First-principles data

Mn2PtGe (P4/mmm), -3.6% strain along [100], no Poisson relaxation
functional: HSE12
remark: without LO-TO splitting
highest zone-center phonon: 258 cm-1

Sr2CaTe3 (P-3m1)
functional: PET-OMAD-S (machine-learned potential)
shear modulus (Hill average): 22.29 GPa
Young's modulus (Hill average): 55.54 GPa
elastic constant C11: 64.76 GPa
elastic constant C12: 19.29 GPa
elastic constant C13: 25.72 GPa
elastic constant C33: 56.58 GPa

In2PBi (R3m)
functional: HSE03
volume: 31.8 Å³/atom

MnCo2Al (Fm-3m), (001) plane strained biaxially by -0.8%
functional: DFT (PBEsol)
remark: without LO-TO splitting
highest zone-center phonon: 364 cm-1

Ti2W2C3 (I4/mmm)
functional: PET-OMat-S (machine-learned potential)
elastic constant C44: 109.0 GPa
Poisson's ratio (Hill average): 0.256
longitudinal speed of sound in a polycrystal: 6.388 km/s
transverse speed of sound in a polycrystal: 3.658 km/s
elastic Debye temperature: 533.6 K

WRuIr2 (Amm2)
functional: DFT (r2SCAN)
formation energy: -0.34 eV/atom

chalcopyrite ZnGeAs2 (I-42d), -3% uniaxial strain along [100]
functional: DFT (r2SCAN)
volume: 22.3 Å³/atom
experiment: unstrained ZnGeAs2 (I-42d): volume 22.40 Å³/atom (diffraction)

La3AuGa2 (P4/mmm)
functional: DFT (r2SCAN)
Drude plasma energy (mean over directions): 3.657 eV
Drude plasma energy (in the basal plane): 3.690 eV
Drude plasma energy (along c): 3.591 eV
resistivity times mean free path, ρλ (mean over directions): 17.19 10⁻¹⁶ Ω m²
resistivity times mean free path, ρλ (in the basal plane): 18.12 10⁻¹⁶ Ω m²
resistivity times mean free path, ρλ (along c): 15.59 10⁻¹⁶ Ω m²

MgCu2SnSe4 (P-42m)
functional: hybrid DFT (HSE06)
remark: doubtful: it includes the strain energy of another functional's geometry
formation energy: -0.65 eV/atom

Cs2AgAlCl6 (Fm-3m), using the Cs2KAlCl6 cell parameters
functional: DFT (r2SCAN)
mean electronic relative permittivity: 2.932
long-wavelength refractive index (mean over directions): 1.712
birefringence (extraordinary less ordinary index): 0.000

cadmium nitride (Cd3N2) (C2/m)
functional: hybrid DFT (HSE06)
density of states within about 0.4 eV of the Fermi level: 0.047 states/eV per atom

CaHSCl (P6_3mc)
functional: DFT (r2SCAN)
remark: without LO-TO splitting
highest zone-center phonon: 2724 cm-1